1. rhombohedral Li4MnCo3O8 [R-3m]: r²SCAN (remark: doubtful: the average over energy may be far from the value at the Fermi level itself, and can even change the other way) spin polarisation near the Fermi level -37.94 %
2. monoclinic In2BrI [Cm], (001) plane strained biaxially by -2%: HSE06@PBE theoretical smallest direct gap 1.020 eV
3. LuYAl2O6 [Pmma], Pmma order with 67% unlike pairs: GGA-PBE mean electron mass 0.79 electron masses
4. trigonal Ga3AlP2N2 [P3m1]: GGA-PBEsol energy of formation -0.3 eV per atom
5. orthorhombic TiWMoSi6 [Fmm2]: GGA-PBEsol density of states within about 0.2 eV of the Fermi level 0.324 states/eV per atom
6. orthorhombic TaGe [Cmmm]: GGA-PBEsol density of states within about 0.4 eV of the Fermi level 0.836 states/eV per atom
7. tetragonal SnWO5 [I4mm], at a pressure of 9 GPa: GGA-PBE change in volume -8.136 %
8. tetragonal SrPdCdGa2 [P4/nmm]: GGA-PBEsol theoretical band gap 0.0 eV
9. tetragonal Li5AlN2Te [P4/mmm]: rSCAN hole mass (harmonic mean over directions) 0.598 m_e
10. monoclinic K2Sn2Se5 [C2/c]: r²SCAN mean electron mass 0.25 electron masses
11. trigonal PtPdSn2 [P-3m1]: optB86b-vdW volume 20 Å³ per atom
12. hexagonal Mo3ReS8 [P-6m2]: r²SCAN+rVV10 density of states within about 0.4 eV of the Fermi level 0.244 states/eV per atom
13. trigonal Ga5AlN5P [P3m1], at a pressure of 16 GPa: GGA-PBEsol volume 11 Å³ per atom
14. InNaSe [P4/mmm]: GGA-PBE (remark: doubtful) density of states within about 0.2 eV of the Fermi level 0.338 states/eV per atom
15. monoclinic Fe3Ni4 [C2/m]: GGA-PBE volume 11 Å³ per atom
16. PtNi3GeSi3 [Pm], +1.5% uniaxial strain along [001]: GGA-PBE lattice constant a 5.295 Å, lattice constant b 3.450 Å, lattice constant c 5.914 Å, density 8.117 g/cm³, mean distance to the nearest neighbour 2.345 Å, shortest distance from Ge to its first shell of neighbours 2.329 Å
17. 2H-zinc sulphide, from an initial WZ structure: MACE-MPA-0 (machine-learned potential) energy relative to the P63mc structure 2.74 meV/atom
18. rhombohedral SrMgSe2 [R-3m], (0001) in-plane biaxial strain of +1.5%, no out-of-plane cell relaxation: HSE06@PBE theoretical band gap 3.1 eV
19. ZrSn3S8, 2D form, uniaxial strain εyy = +0.75%, y in-plane and ⊥ shortest lattice vector: DFT-LDA (remark: doubtful: the differences between the cells may be largely numerical noise or rounding) mean electron mass 0.37 electron masses
20. orthorhombic Ag2ClBr [Imma], (001) plane strained biaxially by +2.4%: PET-MAD-S 1.6 (machine-learned potential) volume 23 Å³ per atom
21. rhombohedral InGa2AlO6 [R3], (0001) plane strained biaxially by -0.5%: PBE+D3 theoretical smallest direct gap 2.625 eV
22. monoclinic zirconium titanate [P21/m], at a pressure of 10 GPa: PBE0 theoretical band gap 5.3 eV [experiment: ZrTiO4 (alloy, Pbcn) at ambient pressure: band gap 3.65 eV (diffuse reflectance at room temperature)]
23. hexagonal vanadium nitride [P63/mmc]: GGA-PBEsol lattice constant a 2.743 Å, lattice constant c 5.104 Å, density 6.485 g/cm³, mean distance to the nearest neighbour 2.034 Å, shortest distance from V to its first shell of neighbours 2.034 Å, longest distance from V to its first shell of neighbours 2.034 Å [experiment: VN (rocksalt, Fm-3m): density 6.04 g/cm³ (X-ray density)]
24. tetragonal NiCuAl2 [P4/mmm]: revPBE density of states within about 0.2 eV of the Fermi level 0.228 states/eV per atom, mean Fermi velocity 9.165 10⁵ m/s, shear modulus (Hill average) 60.47 GPa, Young's modulus (Hill average) 157.9 GPa, elastic constant C11 176.4 GPa, elastic constant C12 116.1 GPa